First-principles data

Q: What does HSE06 give for Rb2IBr8 (#2)?
A: The calculated minimum direct band gap is 0.76 eV and the calculated band gap in the presence of spin-orbit coupling is 0.67 eV.

Task: estimate the HSE06 result for alpha-LiGaSiO4.
Answer: calculated minimum direct band gap 6.15 eV and calculated band gap in the presence of spin-orbit coupling 6.14 eV

Q: What does HSE06 give for AmI5 (Cm)?
A: The calculated minimum direct band gap is 1.00 eV.

Q: What does HSE06 give for NiCoCm2O6 (#148)?
A: The calculated minimum direct band gap is 1.94 eV and the calculated band gap in the presence of spin-orbit coupling is 1.23 eV.

Q: What does HSE06 give for rubidium thallium silver chloride (RbTlAgCl3) (#11)?
A: The calculated minimum direct band gap is 3.56 eV, the calculated band gap in the presence of spin-orbit coupling is 3.44 eV and the calculated direct band gap with SOC is 3.49 eV.

Q: What does HSE06 give for cesium yttrium copper bromide (CsYCuBr6) (#1)?
A: The calculated minimum direct band gap is 2.08 eV.

Q: What does HSE06 give for C8H8HgN4S2 (#43)?
A: The calculated minimum direct band gap is 3.94 eV, the calculated band gap in the presence of spin-orbit coupling is 3.83 eV and the calculated direct band gap with SOC is 3.91 eV.

Q: What does GW (G₀W₀@r²SCAN) give for lithium oxide (Li2O2) (#62)?
A: The calculated minimum direct band gap is 7.28 eV, the quasiparticle weight at the valence band maximum is 0.80 and the QP weight at the CBM is 0.82.
Experiment gives Li2O2 (P63/mmc) an optical gap of 3.0 eV (powder, 295 K, UV/Vis diffuse reflectance).